We ran AM05 on Hᵢ⁰ in TlKCl₂ (space group R3̄m) (28-atom cell) (remark: doubtful: differences from other cells or methods may come from unequal k-meshes, smearings or other settings) and found that its highest spin moment of any atom is 0.302 μ_B.
When In_Mg (site 2 of 2) in Rh₄FeZrMg₂ (space group P4/mmm) (1 in 8) is calculated with r2SCAN+rVV10 (remark: doubtful: it includes the strain energy of another functional's geometry), the ΔE_sub is -0.3 eV.
When Zn_Ag⁰ in InZn₃Ag₃ (space group P6₃/m) (28-atom cell, from the pure elements) is calculated with SG4 (remark: doubtful: it includes the strain energy of another functional's geometry), the energy of formation is 0.3 eV.
As measured, LaCrO3 (Pnma) has an ordered moment of 2.8 μB (powder, for Cr, neutron diffraction). When lanthanum orthochromite (space group R3̄c) is calculated with DFT-r2SCAN (remark: not the ground state), the highest spin moment of any atom is 2.786 μ_B.